Simulation summary

Within RPBE, HfTi3N2 (space group Amm2) (+1% uniaxial strain along [010], other dimensions held) is found to have an electronic density of states near the Fermi level (within about 0.2 eV) of 0.507 states/eV per atom, a strain energy of 1.443 meV/atom and a uniaxial stress σ (positive in tension) of 3.318 GPa.
Within PBEsol, Al2GaN3 (space group P3m1) ((0001)-plane biaxial strain: +1%, cell clamped out of plane) is found to have a direction-averaged hole mass mh (harmonic mean) of 0.724 m0, a strain energy of 3.178 meV/atom and a mean in-plane stress σ∥ (positive = tensile) of 4.812 GPa.
β-trisilicon tetranitride (space group P6_3/m) was studied in PBE+D4 (remark: doubtful: it includes the strain energy of another functional's geometry), where its formation energy from the elements equals -1.24 eV atom⁻¹. In experiments on Si3N4 (P63/m), the formation enthalpy is -828 kJ/mol, or -1.226 eV/atom (powder, 298.15 K, fluorine combustion calorimetry).
Within vdW-DF, InGaSb2 (space group P3m1) is found to have a lowest optical phonon frequency at Γ (imaginary shown as negative) of 34.30 1/cm.
calcium zirconium oxide (space group P3m1) ((0001)-plane biaxial strain: +2%, cell clamped out of plane) was studied in GLLB-SC, where its calculated VBM–CBM gap equals 6.44 eV.
Within PET-OMat-S (machine-learned potential), Ga2TeS (space group Ima2) (-0.75% biaxial strain in the (001) plane) is found to have a strain energy of 0.418 meV/atom and a mean in-plane stress σ∥ (positive = tensile) of -0.346 GPa.
sulphur (space group Pm-3m) (+1% axial strain in the [111] direction) was studied in TPSS (remark: doubtful: the k-mesh, or the interpolation on it, may be too coarse), where its volume per atom equals 17.4 Å^3/atom. In experiments on unstrained S (Fddd), the volume is 25.76 Å³/atom (298 K, diffraction).
Within r2SCAN, Sn2MgSSe2 (space group P-3m1) is found to have a lowest optical phonon frequency at Γ (imaginary shown as negative) of 34.24 1/cm.
Within SevenNet-0 (machine-learned potential), RuSi2 (space group Fm-3m) is found to have a lowest optical phonon frequency at Γ (imaginary shown as negative) of 161.7 1/cm.
NiFe (space group Pm-3m) was studied in PBE, where its net magnetization equals 1.76 μB per atom. When Fe0.5Ni0.5 (alloy, Fm-3m) is measured, the saturation moment per atom is 1.56 μB (single crystal, 300 K, disordered, volume magnetization).
Within PBEsol, ordered TaAs0.5P0.5 (space group P-6m2) (+2% axial strain in the [11-20] direction) is found to have an average lateral strain of -0.533 %.
Within PW91, NiPtTi2Si4 (space group Pm) ((001)-plane biaxial strain: +1.6%, cell clamped out of plane) is found to have an electronic density of states near the Fermi level (within about 0.2 eV) of 0.403 states/eV per atom.
Within LDA+U, MgK2C2O6 (space group R-3m) is found to have an effective mass of electrons of 1.08 m0.
Zr2NbScF6 (space group Amm2) was studied in rVV10 (remark: doubtful: the cell's symmetry or starting geometry may have kept it from a lower structure), where its volume per atom equals 15.8 Å^3/atom.
Sr2Li2CTe (space group Pmn2_1) (-1.6% axial strain in the [100] direction) was studied in PBEsol, where its longest Te bond length in the first coordination shell equals 3.347 Å and its average lateral strain equals 0.534 %.
Within PBEsol, CoFeCeGe2 (space group I-4m2) (+1% biaxial strain parallel to (001)) is found to have an out-of-plane strain ε⊥ for the (001) orientation of -0.875 %.
Within r2SCAN, NbW2TiO8 (space group Pmmm) (+1% axial strain in the [010] direction) is found to have a lattice parameter a of 2.813 Å, a unit-cell parameter b of 6.925 Å, a c of 6.925 Å, a D_calc of 7.834 g/cc, a mean nearest-neighbor separation of 1.989 Å and a distance from tungsten to the closest atom in its first coordination shell of 1.967 Å.
ZnAu3Mg2 (space group R-3m) was studied in PBE, where its volume per atom equals 18.6 Å^3/atom.
Zn4CuAs3 (space group P-6m2) was studied in AM05, where its electronic density of states near the Fermi level (within about 0.2 eV) equals 0.257 states/eV per atom.
Sn3Ge4Si3 (space group Cm) (-0.8% biaxial strain in the (100) plane) was studied in PET-MAD-S 1.6 (machine-learned potential), where its volume per atom equals 25.2 Å^3/atom.
ordered Ge0.5Sn1.5SiN4 (space group C2) was studied in PBEsol, where its formation energy from the elements equals -0.25 eV atom⁻¹.
NiPtTa2Si2 (space group P2_1/m) was studied in PBEsol, where its formation energy from the elements equals -0.77 eV atom⁻¹.
Within GFN1-xTB (tight binding), MoSeS (space group C2/m) (+1% biaxial strain in the (100) plane) (remark: doubtful: it relaxed to a cell whose proportions differ from the given one's by over 8%) is found to have a calculated smallest direct gap of 1.167 eV.
Within LDA, TaCrHfN3 (space group P3m1) is found to have a net magnetization of 0.31 μB per atom.